r²SCAN+U+rVV10 gives the (001) surface of scheelite-type BaMoO4 (space group I41/a) a surface energy of 0.6 J/m2.

As measured, BiSiTe3 (R-3) has a band gap of 0.25 eV (infrared absorption edge). HSE06+D3 predicts that BiSiTe3 (space group P-31m) has a theoretical band gap of 0.8 eV.

r2SCAN predicts that orthorhombic niobium nickel boride NbNiB3 (space group Cmcm) has a density of 6.93 g/cm³, an energy above competing phases of 41 meV/atom, a cohesive energy of 6.45 eV/atom and a states at Fermi level of 0.55 per eV per atom.

r2SCAN predicts that orthorhombic strontium platinum oxide SrPt3O6 (space group Cmmm) has a shear modulus of 65 GPa and a Young's modulus of 176 GPa.

r²SCAN+rVV10 gives orthorhombic Ba-Cu-Zn compound Ba3CuZn3 (space group Imm2) a density of 5.14 g/cm³, an energy above competing phases of 49 meV/atom, a cohesive energy of 2.38 eV/atom and a states at Fermi level of 0.73 per eV per atom.

r²SCAN+rVV10 predicts that orthorhombic copper magnesium aluminum selenide CuMg2AlSe4 (space group Pmn2_1) has a bulk modulus of 60 GPa.

HSE06 gives monoclinic Tl4Si5O12 (space group C2/c) a theoretical least direct gap of 4.16 eV.

the study of a defect (r²SCAN, against HSE06's band edges) gives a substitutional niobium impurity at the copper site in monoclinic Sn5Zn2Hg3Cu10S20 (space group C2) a defect's formation energy in mid-gap, under the growth that favours it of 2.58 eV.

r²SCAN+rVV10 predicts that rhombohedral cesium strontium bromide Cs4SrBr6 (space group R-3c) has a formation energy of -2.2 eV/atom.

r2SCAN predicts that hexagonal Zr3C2Bi (space group P6_3/mmc) has a surface energy of the lowest termination of the easiest face of 0.15 J/m² and a work function of the lowest termination of the easiest face of 4.31 eV.

r2SCAN predicts that trigonal K-Mg-Ga compound KMg3Ga8 (space group P3m1) has a volume of 20 Å³/atom.

r2SCAN gives In3Mo15S19 (space group P21/m) (remark: the magnetic order is undecided) a largest atomic moment of 0.09 μB, a magnetisation of 0.01 T, a size of the spin polarisation at Fermi level of 8 % and a lead of parallel spins over the best other order of 1 meV per magnetic atom.

r2SCAN predicts that a (1 1 0)-oriented cubic Cs16BrF15 surface (space group Fm-3m) (remark: perhaps lowered by a distortion) has a surface energy of 0.1 J/m2.

r2SCAN predicts that the (101) surface of Na2BaGeO4 (space group I-42m) has a surface energy of 0.7 J/m2.

the study of a defect (r²SCAN+rVV10, along one configuration coordinate) predicts that a substitutional molybdenum impurity at the selenium site in orthorhombic Au2Se3O10 (space group Cmc2_1) has a width of the defect's emission band at half its height, at 300 K of 0.67 eV and a defect's Huang-Rhys factor of 16.7.

r²SCAN+rVV10 gives the (100) surface of ZrTi4Be5 (space group P4/mmm) a surface energy of 2.8 J/m2.